DFT-r2SCAN predicts that rutile NbO2 (P42/mnm) has a near-Fermi-level density of states (DOS, window half-width ≈ 0.2 eV) of 0.484 states/eV per atom. DFT-r2SCAN gives Zn3Sn3As4 (P-42m) a computed electronic band gap of 0.00 eV. DFT-PBEsol predicts that NbHfB2 (Pmn21) has a cell volume per atom of 11.9 A^3/atom. PET-OMAD-S (machine-learned potential) predicts that Pb2SSe (Pmm2) (remark: doubtful) has a cell volume per atom of 27.1 A^3/atom. DFT-PBE predicts that Li2ZrMoO6 (R3) (at 5 GPa) has a volume strain ε_V of -4.432 %. r2SCAN+D3(BJ) predicts that HfPtS4 (P2/m) (-1.5% biaxial strain in the (100) plane) has a cell volume per atom of 20.2 A^3/atom. PET-OMat-S (machine-learned potential) predicts that Y4Sc2InBN8 (Pm) has a cell volume per atom of 14.1 A^3/atom. DFT (LDA) gives HfZrPb2O6 (P4/mmm) a computed electronic band gap of 2.23 eV. DFT-PBEsol predicts that 4H-silicon has a lattice parameter along the a axis of 3.838 Å, a unit-cell edge length c of 12.61 Å, a D_calc of 2.320 g/cm^3, a nearest-neighbor distance averaged over all atoms of 2.352 Å, a shortest center-to-vertex distance in the Si coordination polyhedron of 2.351 Å and a maximum distance from Si to its first-shell neighbors of 2.372 Å. In the lab, it shows a = 3.837, c = 12.586 Å (4-layer polytype, synchrotron X-ray diffraction). In the lab, Si (phase not stated) shows a density of 2.33 g/cm³ (p+ diffused layer). DFT-PBE gives HfPbS3 (Pnma) (-0.5% uniaxial strain along [010]) an energy difference ΔE with respect to the unstrained lattice of 0.175 meV per atom and a tension-positive uniaxial stress of -0.456 GPa. DFT-PBE predicts that Ni6ZrHfB (P4mm) has a D_calc of 9.416 g/cm^3, a nearest-neighbor distance averaged over all atoms of 2.307 Å, a lattice parameter along the a axis of 3.617 Å, a unit-cell edge length c of 8.527 Å and an average distance from the Ni site to its first coordination shell of 2.528 Å. r2SCAN+D3(BJ) gives ZrCl3 (P63/mcm) (-0.8% biaxial strain in the (0001) plane) a lattice parameter along the a axis of 6.293 Å, a unit-cell edge length c of 6.009 Å, a D_calc of 3.184 g/cm^3, a nearest-neighbor distance averaged over all atoms of 2.542 Å, a shortest center-to-vertex distance in the Zr coordination polyhedron of 2.542 Å and a maximum distance from Zr to its first-shell neighbors of 2.542 Å. When unstrained ZrCl3 (phase not stated) is measured, the density is 3.05 g/cm³. When unstrained ZrCl3 (β, P63/mcm) is measured, a = 6.384, c = 6.134 Å. rev-vdW-DF2 predicts that ReMoS3Se (P3m1) (+1.5% biaxial strain in the (0001) plane) has a near-Fermi-level density of states (DOS, window half-width ≈ 0.2 eV) of 0.477 states/eV per atom. PET-OMat-S (machine-learned potential) predicts that a 2D sheet of ZrAsBr (+1.2% uniaxial strain in its plane, at right angles to a shortest lattice vector) has an energy difference ΔE with respect to the unstrained lattice of 0.951 meV per atom and a uniaxial stress as force per unit width (positive for tension) of 0.580 N/m. MACE-MPA-0 (machine-learned potential) gives Pb2Ge5C (P3m1) a formation energy from the elements of 0.54 eV/atom. SevenNet-0 (machine-learned potential) predicts that FePI (Pmn21) (on the lattice of FeAsI) has a lowest zone-centre optic mode frequency (negative when imaginary) of 83.24 1/cm.